First-principles data

| Formula | Space group | Case | Method | Result | measured |
|---|---|---|---|---|---|
| BaFe₂P₂O₈ | P1̄ | +2.4% uniaxial strain along [010] | DFT-r2SCAN | max. atomic spin moment ms 3.647 μ_B; strain-induced change in total energy -0.012 meV atom⁻¹; uniaxial tensile stress (negative in compression) -0.173 GPa | unstrained BaFe2P2O8 (R-3): ordered moment = 5 μB (for Fe, powder neutron diffraction) |
| SrGeCrNbO6 | F-43m | on the lattice of SrSnCrNbO6 | DFT-PBE | max. atomic spin moment ms 2.645 μ_B | - |